Formula & Symmetry & Case & Theory & Remark & Result & measured \\
\hline
B8N3P4As & Pmm2 & B-site Zn (site 1 of 6), dopant: Zn, 6.25% & LDA & doubtful & total spin magnetic moment of the cell 0.002 Bohr magnetons; largest local magnetic moment (spin contribution) 0.000 Bohr magnetons & - \\
InTe & R-3m & two-dimensional crystal, 2 ML & vdW-DF2 & - & EA 5.2 eV & - \\
Fr3HCl2 & P-3m1 & Fr-site Cs (next to 3 Cl and 3 H), site fraction 1/12 & r2SCAN0 & - & theoretical maximum gap around the Fermi energy 4.524 eV; theoretical gap between the highest occupied and lowest unoccupied levels 4.524 eV & - \\
Ru6CuIr2Co6 & Cm & - & r2SCAN & not the ground state & magnetic moment 0.9 Bohr magnetons per atom & - \\
RuLaNAs & P4/nmm & (100) facet, thickness t = 6.1 Å & r2SCAN & - & WF 3.4 eV & - \\
WCo2Si2 & I4/mmm & W-site Mo, site fraction 1/5 & HSE06 & - & substitution energy E_sub -0.6 eV & - \\
D022 Pt3V & - & - & PBEsol & - & average DOS within approximately ±0.4 eV of the Fermi level 0.956 states/eV per atom; DOS spin polarization near EF 15.62 %; largest local magnetic moment (spin contribution) 0.469 Bohr magnetons & Pt3V (phase not stated): ordered moment 1 μB (for V, 1.7 K, atomically ordered) \\
KAgF3 & Pnma & - & PBEsol & - & cell volume per atom 16 Å³/atom & volume 16.09 Å³/atom (293 K, diffraction) \\
Cs2GeAs2 & Ibam & neutral Ge vacancy, 30-atom cell, from the pure elements & r2SCAN & - & E_f 3.5 eV & - \\
AuPd2Fe & P4/mmm & - & vdW-DF-cx & - & average DOS within approximately ±0.2 eV of the Fermi level 0.672 states/eV per atom; mean Fermi velocity ⟨vF⟩ 4.827 10⁵ m/s; DOS spin polarization near EF -58.41 %; largest local magnetic moment (spin contribution) 2.991 Bohr magnetons & - \\
SnCu2Te3 & Cm & - & r2SCAN & - & lattice constant a 7.483 angstrom; unit-cell parameter b 12.99 angstrom; cell parameter along the c axis 4.363 angstrom & - \\
HgAg2GeSSe3 & Cm & (010) facet, thickness t = 12.4 Å & WC & - & E_vac − E_VBM 5.6 eV & - \\